C18H10Cl2Sb2O4 (P2_1/c) was studied in r²SCAN+D3(BJ) (remark: without LO-TO splitting), where its highest Γ-point phonon frequency equals 3405 cm⁻¹.
Ca3InNSb2 (Immm) was studied in MACE-MPA-0 (machine-learned potential) (remark: without LO-TO splitting), where its highest Γ-point phonon frequency equals 382 cm⁻¹.
Within DFT (LDA), AlB2-type VB2 (P6/mmm) ((0001) in-plane biaxial strain of -1.6%) (remark: without LO-TO splitting) is found to have a highest Γ-point phonon frequency of 1013 cm⁻¹.
RuCo2Si4 (R-3m) was studied in MACE-MPA-0 (machine-learned potential) (remark: without LO-TO splitting), where its highest Γ-point phonon frequency equals 396 cm⁻¹.
NbCu2Al (Fm-3m) was studied in DFT-PBEsol (remark: without LO-TO splitting), where its highest Γ-point phonon frequency equals 271 cm⁻¹.
Cl (Cmce) (under 1.5 GPa) was studied in vdW-DF-cx (remark: without LO-TO splitting), where its highest Γ-point phonon frequency equals 432 cm⁻¹. When Cl (Cmce) at ambient pressure is measured, the highest zone-centre phonon is 540 cm⁻¹ (15 K, Raman spectroscopy).
Within rVV10, SiCl2F3I (Cmce) (under 2 GPa) (remark: without LO-TO splitting) is found to have a highest Γ-point phonon frequency of 966 cm⁻¹.
CsRbAgP (P2_1/m) was studied in MACE-MPA-0 (machine-learned potential) (remark: without LO-TO splitting), where its highest Γ-point phonon frequency equals 286 cm⁻¹.
Nb3Ti4Ge4 (Immm) was studied in SevenNet-l3i5 (machine-learned potential) (remark: without LO-TO splitting), where its highest Γ-point phonon frequency equals 310 cm⁻¹.
CdMn3Se2Te2 (R3m) was studied in MACE-MPA-0 (machine-learned potential) (remark: not the ground state; without LO-TO splitting), where its highest Γ-point phonon frequency equals 216 cm⁻¹.
Within EAM (force field), Pt3Cu7 (Cm) (remark: without LO-TO splitting) is found to have a highest Γ-point phonon frequency of 272 cm⁻¹.
Within DFT-PBEsol, PbSn2S3 (P-3m1) (remark: without LO-TO splitting) is found to have a highest Γ-point phonon frequency of 233 cm⁻¹.